Simulation summary

AlNb (#65), (0 1 0) surface, slab thickness = 6.4 Å by r2SCAN+rVV10 -> E_vac − E_F 4.2 eV
WSTe (P-3m1), sheet, 5 layers by DFT (PBE) -> theoretical E_gap 0.3 eV
Ga5P4As (Imm2), (100) surface, 5.9 Å film by DFT (PBE) -> surface energy γ 0.8 J/m^2
ordered Ta0.875Nb0.125 (#229), Sc(Ta) (next to 8 Ta), 1-in-28 replacement by DFT (PBE) -> unit cell dimension a 6.648 angstrom, mean dopant–neighbour distance over the 8 closest atoms 2.933 angstrom, volume change per atom 0.520 %
GeN2OSi (#1) by HSE06@PBE -> theoretical largest energy gap near the Fermi level 5.346 eV, theoretical E_gap (HOMO-LUMO) 5.346 eV
Co3GeHfSi3Ti (#6) by MACE-MPA-0 (machine-learned potential) (remark: doubtful: it relaxed to a cell whose proportions differ from the given one's by over 8%) -> S-wave velocity of the polycrystalline material 2.470 km/s, Debye characteristic temperature from elastic data 347.0 K
K2AuP (Cmcm) by PBE+D3(BJ) -> cell volume per atom 27 Å³ per atom; vs lab value: volume = 27.90 Å³/atom (diffraction)
CGeSi2 (#156), neutral Cu(i), 32-atom supercell, elemental reference states by MACE-MPA-0 (machine-learned potential) -> defect formation enthalpy ΔH_f 1.6 eV
ordered Ta0.5Nb0.5Tc (#225), (1 1 0) surface, slab thickness = 9.0 Å by DFT (PBEsol) -> theoretical E_gap 0.0 eV
AlAs2B (#160), (11-20) surface, slab thickness = 5.6 Å by SevenNet-l3i5 (machine-learned potential) -> surface energy γ 0.4 J/m^2
In4Se3S (P21) by DFT (PBEsol) -> m_h* (harmonic average over directions) 0.251 m_0, formation energy referenced to the Pnnm phases of InS and InSe 3.747 meV/atom
F2Mg (#74), neutral Va(F) (3-fold site), 24 atoms per supercell by DFT (PBE) -> net μ_spin per cell 1 μ_B, maximum site-projected spin moment 0.035 μ_B
ordered Sn0.375Si0.625 (#160), neutral Va(Si) (site 2 of 5), 32 atoms per supercell by RPBE -> electronic density of states near the Fermi level (within about 0.4 eV) 0.144 states/eV per atom
PS3Sn, ultrathin sheet by HSE06@PBE -> ionisation energy 6.2 eV
LiN3Na2O6 (#44) by PBE+D3(BJ) -> cell volume per atom 12 Å³ per atom
Ga8Se5S3, sheet by PET-MAD-S 1.6 (machine-learned potential) (remark: doubtful: the cell and its end members may not have kept one structure) -> mixing enthalpy ΔH_mix with respect to GaS and GaSe in the same 2D structure 6.077 meV/atom
2H-GaP, (10-10) surface, slab thickness = 6.7 Å by DFT-LDA -> CBM depth below vacuum 4.0 eV; vs lab value: GaP (F-43m): electron affinity = 4 eV (300 K)
wurtzite CdO, (11-20) surface, slab thickness = 3.6 Å by SevenNet-0 (machine-learned potential) -> surface energy γ 0.5 J/m^2; vs lab value: CdO (Fm-3m): mean surface energy = 0.5 J/m² (rough surface enthalpy from heat of dissolution of powder, heat of solution calorimetry)
HfO4Sn (#13) by HSE06 hybrid DFT -> theoretical E_gap 4.9 eV
Ge2NbSi2W (#12), (1 0 0) surface, slab thickness = 16.3 Å by DFT (PBEsol) -> electronic density of states near the Fermi level (within about 0.2 eV) 0.468 states/eV per atom
CaSi, (100) film, about 11 Å thick, with Ba for the outermost Ca by DFT-LDA -> electronic density of states near the Fermi level (within about 0.2 eV) 0.718 states/eV per atom
AlCoFe2 (#123) by DFT (PBEsol) -> bulk modulus K 182 GPa
NiPtSi2 (#31), (1 0 0) surface, slab thickness = 3.5 Å by RPBE (remark: doubtful: it includes the strain energy of another functional's geometry) -> surface energy γ 1.4 J/m^2
AlN3Zr2 (#139), (0 0 1) surface, slab thickness = 13.3 Å by r2SCAN meta-GGA (remark: doubtful: it includes the strain energy of another functional's geometry) -> surface energy γ 1.7 J/m^2